First-principles data

At the DFT (PBEsol) level, ordered LiCl$_{0.5}$Br$_{0.5}$ in P3m1 (+2% (0001) biaxial strain, out-of-plane dimension fixed) shows a softest optical mode frequency at q = 0 (negative if unstable) of 60.76 cm^-1 and an ε$_∞$ (isotropic average) of 2.653.
According to PET-OMAD-S (machine-learned potential), HfMo$_5$CN$_5$ in P3m1 (-1.5% isotropic strain within the (11$\bar{2}$0) plane) has a strain energy per atom of 8.769 meV atom⁻¹ and an average in-plane normal stress (+ tensile, − compressive) of -9.427 GPa.
At the HSE06 hybrid DFT level, ordered InP$_{0.5}$Sb$_{0.5}$ in P$\bar{4}$m2 shows a calculated bandgap energy of 0.5 eV.
According to DFT-LDA, PbSnS$_2$ in P3m1 has an atomic volume of 29 Å³ per atom.
At the HSE06@PBE level, SnWO$_5$ in Pm (-1.5% isotropic strain within the (001) plane) shows a calculated smallest valence-to-conduction band gap at the same k-point of 2.856 eV.
At the DFT (PBEsol) level, CaPbSn$_2$O$_6$ in P4/mmm (remark: doubtful: it includes the strain energy of another functional's geometry) shows a formation enthalpy of -1.8 eV per atom.
According to DFT (PBEsol), ordered ZnS$_{0.5}$Se$_{0.5}$ in P$\bar{4}$m2 (-2.4% (001) biaxial strain, out-of-plane dimension fixed) has a static k value of 9.
At the DFT-LDA level, a sheet of MoSeTe (+1.2% biaxial strain in its plane) shows an ionization potential (IP) of 5.4 eV.
According to HSE06@PBE, Ca$_2$PbSnO$_6$ in C2/m has a calculated bandgap energy of 2.0 eV.
According to DFT (PBE), HgSbS2 in R-3m has a density of 6.727 g/cm3, a mean distance to the closest neighbouring atom of 2.833 Å, a lattice parameter along the a axis of 4.020 Å and a mean distance between the mercury site and the 6 closest atoms of 2.981 Å.
According to r2SCAN meta-GGA, HfNbC$_2$ in P4/mmm has a N(E) within ~0.2 eV of E$_F$ of 0.283 states/eV per atom.
According to HSE06@PBE, Mg$_2$CdCaSe$_4$ in Cm (at the lattice parameters of Mg$_2$CdCaS$_4$) has a calculated smallest valence-to-conduction band gap at the same k-point of 2.813 eV.
According to DFT (PBE), In$_2$GaAlAs$_4$ in Pm (+3% isotropic strain within the (100) plane) has a maximum distance from Al to its first-shell neighbors of 2.596 Å and a strain component in the direction normal to (100) of -1.306 %.
At the PBE+D3(BJ) level, Ga2TeSe in R3m (remark: without LO-TO splitting) shows a top zone-centre optical mode of 292 cm^-1.
According to DFT (PBE), La$_2$FeAlO$_6$ in Fm$\bar{3}$m has a N(E) within ~0.2 eV of E$_F$ of 0.253 states/eV per atom, a spin polarisation near the Fermi level of -1.59 % and a largest local spin magnetic moment μ$_{spin}$ of 3.918 Bohr magnetons.
At the GFN1-xTB (tight binding) level, a sheet of W2Mo2S5Se3 (+2.4% uniaxial strain in its plane, at right angles to a shortest lattice vector) shows an orientationally averaged effective hole mass (harmonic average) of 1.326 mₑ, a strain energy per atom of 4.849 meV atom⁻¹ and a uniaxial stress (tension positive) of 2.045 N/m.
At the r2SCAN meta-GGA level, Ni$_2$Cu$_3$Al$_3$ in C2/m (+1.5% isotropic strain within the (010) plane) shows a lattice parameter along the a axis of 8.686 Å, a b-axis lattice constant of 3.908 Å, a density of 6.491 g/cm3 and a mean distance to the closest neighbouring atom of 2.415 Å.
At the DFT (PBE) level, Cs$_2$AgSbI$_6$ in P4/mmm (ε_[110] = -1.5%, uniaxial) shows an atomic volume of 45 Å³ per atom.
At the PET-MAD-S 1.6+D3(BJ) (machine-learned potential) level, In$_4$PAs$_2$Sb in Cm shows a formation enthalpy of -0.3 eV per atom.
At the DFT (PBEsol) level, scheelite-type YAsO$_4$ shows a density of 5.444 g/cm3, a mean distance to the closest neighbouring atom of 1.820 Å, a lattice parameter along the a axis of 4.996 Å and a length of lattice vector c of 11.14 Å. Experimentally, it has a = 4.982, c = 11.207 Å (single crystal, single-crystal X-ray diffraction). Experimentally, YAsO4 (chernovite, I41/amd) has a density of 4.866 g/cm³ (single crystal, calculated from X-ray cell).
According to DFT (PBE), rutile ZnF$_2$ has a static k value of 8.
According to PET-OMat-S (machine-learned potential), ordered Ge$_{0.3}$Si$_{0.7}$ in R3m (+3% isotropic strain within the (0001) plane) has a strain energy per atom of 21.48 meV atom⁻¹ and an average in-plane normal stress (+ tensile, − compressive) of 5.134 GPa.
According to DFT (PBEsol), ordered CdS$_{0.5}$Se$_{0.5}$ in R$\bar{3}$m has a density of 6.679 g/cm3, a mean distance to the closest neighbouring atom of 2.736 Å, a lattice parameter along the a axis of 3.891 Å, a length of lattice vector c of 19.10 Å and a mean distance between the cadmium site and the 6 closest atoms of 2.754 Å.
At the WC level, BaNi$_2$As$_2$ in C2/m shows a N(E) within ~0.2 eV of E$_F$ of 0.692 states/eV per atom.
At the DFT (PBE) level, Zn$_2$Sn$_2$P$_3$As in C2 (+2% (010) biaxial strain, out-of-plane dimension fixed) shows a strain energy per atom of 7.972 meV atom⁻¹ and an average in-plane normal stress (+ tensile, − compressive) of 2.517 GPa.
According to PET-OMat-S (machine-learned potential), KGdCr$_2$O$_6$ in P4/mmm has a softest optical mode frequency at q = 0 (negative if unstable) of -55.49 cm^-1.
At the PBE+D3(BJ) level, IrS$_2$ in P6$_3$/mmc shows a N(E) within ~0.2 eV of E$_F$ of 0.799 states/eV per atom, a Voigt–Reuss–Hill shear modulus of 25.46 GPa, an aggregate Young's modulus Y (VRH) of 67.77 GPa and a total energy with respect to the Pnma structure of 568.4 meV atom⁻¹.
According to DFT (PBE), wurtzite GaP in P6$_3$mc has a K$_0$ of 77 GPa. In experiments on GaP (F-43m), the bulk modulus is 88.7 GPa.
According to GFN1-xTB (tight binding), h-BN (ε_[11$\bar{2}$0] = +2%, uniaxial) (remark: without LO-TO splitting) has a top zone-centre optical mode of 1230 cm^-1. Experiment gives unstrained BN (hexagonal, AA' stacking, P63/mmc) a highest zone-centre phonon of 1367 cm⁻¹ (infrared spectroscopy).
According to DFT (PBEsol), Sn$_2$NO in R$\bar{3}$m has an atomic volume of 15 Å³ per atom.
At the HSE06 hybrid DFT level, Sr3AsSb in Pm-3m (at 0.5 GPa) shows a calculated bandgap energy of 0.8 eV.
At the r2SCAN meta-GGA level, Zr$_4$GeSb$_7$ in Pm (+0.8% isotropic strain within the (001) plane) shows a lattice parameter along the a axis of 7.391 Å, a b-axis lattice constant of 4.018 Å, a length of lattice vector c of 9.619 Å, a density of 7.498 g/cm3, a mean distance to the closest neighbouring atom of 2.953 Å and a smallest first-neighbour distance of germanium of 2.805 Å.